crystal  symmetry  system  functional  remark  result  measured
ZnSiN2  R3m  -  DFT (PBE)  -  directionally averaged hole effective mass (harmonic mean) 0.561 m₀  -
AlGaMgO$_{4}$ (aluminum gallium magnesium oxide)  R3m, rhombohedral  Ge atom occupying an Al lattice site, 1 in 4  PW91  -  calculated largest E$_{g}$ near the Fermi energy 1.365 eV; calculated occupied-unoccupied gap 0.000 eV  -
(0001)-oriented corundum-type Ga$_{2}$O$_{3}$ surface  -  9.0 Å film  DFT-LDA  -  conduction band minimum below the vacuum level 4.22 eV  Ga2O3 (C2/m): electron affinity 4 eV (approximate)
Cd2SSe  R3m  -  DFT (PBEsol)  -  calculated minimum direct energy gap 0.601 eV  -
ZrTiSi4  F222  (110) surface, 6.4 Å film  DFT (PBE)  -  DOS near E$_{F}$ (about ±0.2 eV) 0.527 states/eV per atom  -
ordered InAlSe$_{1.5}$S$_{1.5}$  C2, monoclinic  -  DFT (PBEsol)  -  electron effective mass 0.09 m₀  -
matlockite (PbFCl)  -  -  PBE+SOC  -  calculated VBM–CBM gap 3.13 eV  optical gap 4.59 eV (single crystal, transmission edge)
In$_{2}$Ga$_{2}$AsN$_{3}$  Fmm2, orthorhombic  -  revPBE  doubtful: it includes the strain energy of another functional's geometry  mixing energy relative to InGaAs$_{2}$ and InGaN$_{2}$ in the P$\bar{4}$m2 structure 162.6 meV per atom  -